Within DFT (LDA), a sheet of ZrS2 (zirconium disulphide) is found to have an IP of 6.53 eV.

Within DFT-PBE, rhombohedral FeS (iron monosulfide) (R-3m, No. 166) is found to have an electronic DOS in a window of about ±0.4 eV centered on the Fermi energy of 0.652 states/eV per atom and a largest atomic spin magnetic moment of 2.672 μB. Experimentally, FeS (P-62c) has an ordered moment of 3.21 μB (for Fe).